First-principles data

crystal & space group & system & theory & remark & theoretical band gap E$_g$ [eV] & measured \\
\hline
Sr2MgAl & R3m & - & HSE06 hybrid DFT & - & 0.00 & - \\
Hf$_3$Si$_2$ & P4/mbm & - & DFT-LDA & - & 0.00 & - \\
Ag$_2$HfP$_2$ & P-3m1 & - & LAK & - & 0.24 & - \\
L10 IrMn & - & uniaxial strain ε = +1.5% along [001] & HSE06 hybrid DFT & - & 0.00 & - \\
MgAgSb & P63mc & - & DFT-LDA & - & 0.00 & MgAgSb (I-4c2): band gap 0.16 eV (estimate from experiment) \\
Te$_2$W & R3m & (0001) in-plane biaxial strain of +3%, no out-of-plane cell relaxation & r²SCAN+rVV10 & - & 0.59 & Te2W (1T' monolayer, Pmn21): band gap 0.06 eV (monolayer, film, ARPES) \\
CrNb & Pm-3m & - & mBEEF & - & 0.00 & - \\
HfNiRuSi$_2$ & I-4m2 & - & DFT (PBEsol) & - & 0.00 & - \\
HfTiPd & P4/nmm & on the lattice of HfTiCu & HSE06 hybrid DFT & - & 0.00 & - \\
YScAu2O6 & P2/m & - & HSE06 hybrid DFT & - & 1.65 & - \\
IrNaSe$_2$ & R3m & in the NaIrS$_2$ lattice & HSE06 hybrid DFT & - & 1.68 & - \\
CaGe$_6$Pt$_2$Sr & Amm2 & in the BaSrPt$_2$Ge$_6$ lattice & HISS & - & 0.00 & - \\
CuNi$_2$Sc$_3$ & P4/mmm & - & HSE06 hybrid DFT & - & 0.00 & - \\
AsCdNTh & R-3m & uniaxial strain ε = -1.5% along [11-20] & r2SCAN meta-GGA & - & 0.67 & - \\
chalcopyrite As$_2$MgSi & I-42d & (110) in-plane biaxial strain of -3%, no out-of-plane cell relaxation & HSE06 hybrid DFT & - & 1.63 & unstrained As2MgSi (I-42d): optical gap 1.83 eV (at an unstated temperature) \\
HfSnPtSe6 & Cm & on the lattice of TiSnPtSe6 & HSE06+D3(BJ) & - & 1.03 & - \\
As$_4$NiPd$_3$Zn$_4$ & P-43m & - & DFT-LDA & - & 0.00 & - \\
Mo$_2$Nb$_4$Ti$_3$ & P-3m1 & - & HSE06 hybrid DFT & - & 0.00 & - \\
NaCl-type CsI & - & - & PBE0 & - & 5.56 & CsI (Pm-3m): band gap 6.2 eV \\
PbS$_2$Zn & Pmn2$_1$ & at a pressure of 1 GPa & rVV10 & doubtful: the gap is so narrow that the bands may be crossed or inverted & 0.14 & - \\
CaPd2SiAs & Fmm2 & - & HSE06 hybrid DFT & - & 0.00 & - \\
MnCo3 & Pm-3m & - & r²SCAN+rVV10 & - & 0.00 & - \\
NaGaAs & C2/m & -3% biaxial strain in the (001) plane & HSE06 hybrid DFT & - & 1.00 & - \\
GaInSe$_2$ & P3m1 & - & rVV10 & - & 0.00 & - \\